ZrPo in P63/mmc, hexagonal; DFT-HSE06; volume: 25.9 Å³/atom; vs experiment: volume = 24.30 Å³/atom (diffraction)
SrLa3Mg4 in P4/mmm, tetragonal; DFT-PBEsol; bulk modulus: 32 GPa
Cu2ZnTiS2Se2 in Aem2, orthorhombic; DFT-r2SCAN; density of states within about 0.4 eV of the Fermi level: 0.427 states/eV per atom; energy relative to the Fmm2 order: 69.61 meV/atom
C14H12O8S4 in P-1, triclinic, +1% axial strain in the [001] direction; r2SCAN+D3(BJ); volume: 11.1 Å³/atom; vs experiment: unstrained C14H12O8S4 (P-1): volume = 11.43 Å³/atom (100 K, diffraction)
C12H8AgN5O3 in C2, monoclinic; r2SCAN+D3(BJ); computed band gap: 1.92 eV
TiZrO4 in C2/m, monoclinic, -1.5% axial strain in the [001] direction; DFT-HSE06; computed band gap: 4.73 eV; vs experiment: unstrained TiZrO4 (alloy, Pbcn): band gap = 3.65 eV (diffuse reflectance at room temperature)
C8H10N2O6 in P1, triclinic, at 4.5 GPa; PET-MAD-S 1.6+D3(BJ) (machine-learned potential); volume: 7.5 Å³/atom; vs experiment: C8H10N2O6 (P1) at ambient pressure: volume = 9.63 Å³/atom (293 K, diffraction)
AgSe in I4/m, -2.4% uniaxial strain along [001]; DFT-PBEsol; density of states within about 0.2 eV of the Fermi level: 0.313 states/eV per atom; energy relative to the unstrained cell: 5.825 meV/atom; uniaxial stress, positive in tension: -3.348 GPa
AgAuIn4 in Amm2, orthorhombic; BEEF-vdW (remark: doubtful: it includes the strain energy of another functional's geometry); energy of formation: -0.01 eV/atom
VMoNi14 in Imm2; r2SCAN+rVV10 (remark: doubtful: it includes the strain energy of another functional's geometry); energy of formation: 0.01 eV/atom
TaPdHg2 in P4/mmm, tetragonal; DFT-PBEsol; density of states within about 0.2 eV of the Fermi level: 1.069 states/eV per atom; mean Fermi velocity: 3.161 10⁵ m/s
Hf2PtSi2 in Immm; DFT-PBEsol (remark: without LO-TO splitting); top optical phonon: 485 cm-1